With GGA-PBEsol, we obtain for Ti2GaAl (Cmmm) (-1.5% biaxial strain in the (100) plane) an electronic density of states near the Fermi level (within about 0.2 eV) of 0.836 states/eV per atom, a ⟨vF⟩ of 3.264 10⁵ m/s, a total energy per atom referenced to zero strain of 6.317 meV per atom and an avg. in-plane stress (+ = tension) of -3.648 GPa.
Calculations on CdSnSi2O6 (C2/c) (+2.4% biaxial strain in the (001) plane) with r²SCAN yield a computed Eg^dir of 3.285 eV.
Calculations on NaLiS2 (P6_3/mmc) (+2.25% (0001) biaxial strain) with GGA-PBE yield an average electron effective mass of 0.41 m0.
With GGA-PBE, we obtain for C14 ScRu2 an electronic density of states near the Fermi level (within about 0.4 eV) of 1.035 states/eV per atom.
With PET-OMat-S (machine-learned potential), we obtain for cuprite (Cu2O) (-1.5% (001) biaxial strain) a total energy per atom referenced to zero strain of -0.610 meV per atom and an avg. in-plane stress (+ = tension) of 0.308 GPa.
With MACE-MPA-0 (machine-learned potential), we obtain for PbSbAsO6 (P-31c) (ε_biax = +2.4% in the (0001) plane, all other strains zero) a total energy per atom referenced to zero strain of 16.01 meV per atom and an avg. in-plane stress (+ = tension) of 7.173 GPa.
Calculations on LiPSe2 (C2/m) with MACE-MPA-0 (machine-learned potential) yield a heat of formation of -0.51 eV/atom.
With optB86b-vdW, we obtain for VWGe2Si2 (P4/mmm) an electronic density of states near the Fermi level (within about 0.2 eV) of 0.363 states/eV per atom.
Calculations on beta-tridymite SiO2 (2 GPa) with r²SCAN yield a mean atomic volume of 16.7 Å3/atom. Experiment gives SiO2 (P63/mmc) at ambient pressure a volume of 15.23 Å³/atom (diffraction).
With PET-OMat-S (machine-learned potential), we obtain for FeNi3B2 (Fmm2) a heat of formation of -0.25 eV/atom.
Calculations on MgHgS2 (P-4m2) with GGA-PBEsol yield a modulus of rigidity (Hill average) of 16.69 GPa, a Hill-averaged Young's modulus of 45.73 GPa, a second-order elastic constant C11 of 90.11 GPa, a second-order elastic constant C12 of 38.85 GPa and a second-order elastic constant C13 of 51.97 GPa.
Calculations on MoAg (Cmmm) with PW91 (remark: doubtful) yield a ⟨vF⟩ of 5.028 10⁵ m/s.